{"formula": "Pb3O4", "sg": "Pbam", "case": "-1.5% biaxial strain in the (100) plane", "xc": "PBEsol", "V/N [Å^3/atom]": 16, "measured": "unstrained Pb3O4 (P42/mbc): volume = 18.20 Å³/atom (293 K, diffraction)"}